First-principles data

MACE-MPA-0+D3(BJ) (machine-learned potential) gives C4H8N2O4 in C2/m (at 8 GPa) a volume of 7.7 Å³ per atom. In the lab, C4H8N2O4 (C2/m) at ambient pressure shows a volume of 9.35 Å³/atom (diffraction). PET-OMat-S (machine-learned potential) gives RuCu2Pt2Pd4 in Imm2 a volume of 14.5 Å³ per atom. hybrid DFT (HSE06) predicts that MgNa₂S₃SeZr in Pm, #6 has a volume of 20.9 Å³ per atom. DFT (LDA) gives NO₂ in P1̄, #2 (at a pressure of 6 GPa) a volume of 9.2 Å³ per atom. In the lab, NO2 (P21/c) at ambient pressure shows a volume of 13.54 Å³/atom (228 K, diffraction). DFT (r2SCAN) gives Se₈SnTl₄ in R3m, #160 (under uniaxial strain of -2.25% in the [0001] direction) a volume of 29.1 Å³ per atom. rVV10 predicts that BrIrSe in Pmmn, #59 has a volume of 24.1 Å³ per atom. DFT (r2SCAN) gives AlLaOSi in P6₃mc, #186 (at a pressure of 7.5 GPa) a volume of 18.4 Å³ per atom. DFT-PBEsol predicts that Dy₂FeRu₃Si₄ in C222, #21 has a volume of 15.8 Å³ per atom. PET-OMat-S (machine-learned potential) gives Ga4SbP3 in P63mc a volume of 22.9 Å³ per atom. PET-OMat-S (machine-learned potential) predicts that Ti2Sb2TeSe in Imm2 has a volume of 22.4 Å³ per atom. PET-OMat-S (machine-learned potential) gives CN₂V₂W in I4/mmm, #139 a volume of 9.5 Å³ per atom. rev-vdW-DF2 predicts that AlAs₃B₄P₂ in Fmm2, #42 has a volume of 19.3 Å³ per atom. r2SCAN+rVV10 predicts that V2Se5 in Pmmn has a volume of 28.3 Å³ per atom. DFT-PBEsol predicts that AlTaW₂ in Fm3̄m, #225 has a volume of 15.9 Å³ per atom. DFT (r2SCAN) predicts that antifluorite ORb₂ has a volume of 25.6 Å³ per atom. Experimentally, it has a volume of 25.52 Å³/atom (diffraction). hybrid DFT (HSE06) predicts that Cu₃Ru₂Y in P6/mmm, #191 has a volume of 15.3 Å³ per atom. r2SCAN+rVV10 gives MgAlInGeO6 in R3 a volume of 10.1 Å³ per atom. DFT-PBEsol predicts that Ni₂W in C2/m, #12 has a volume of 12.1 Å³ per atom. DFT-PBEsol gives Zn3Hg5Se4Te4 in Cm (P1 order with 50% unlike pairs) a volume of 29.1 Å³ per atom. rigid-ion Morse (force field) gives BaO₆SrZr₂ in Amm2, #38 (under biaxial strain of -1% in the (100) plane) (remark: doubtful) a volume of 14.3 Å³ per atom. PET-OMat-S (machine-learned potential) gives IrMnPt₆ in I4/mmm, #139 (under biaxial strain of +2.4% in the (001) plane) a volume of 15.6 Å³ per atom. vdW-DF-C09 predicts that beta-As₂Te₃ in R3̄m, #166 (under biaxial strain of +0.75% in the (0001) plane) has a volume of 28.3 Å³ per atom. Experiment gives unstrained As2Te3 (C2/m) a volume of 28.45 Å³/atom (diffraction). DFT (r2SCAN) predicts that AlFe₆Si in R3̄m, #166 has a volume of 11.6 Å³ per atom. GFN1-xTB (tight binding) predicts that Bi₂Se₃ in P31c, #159 has a volume of 25.1 Å³ per atom. When Bi2Se3 (R-3m) is measured, the volume is 28.38 Å³/atom (diffraction).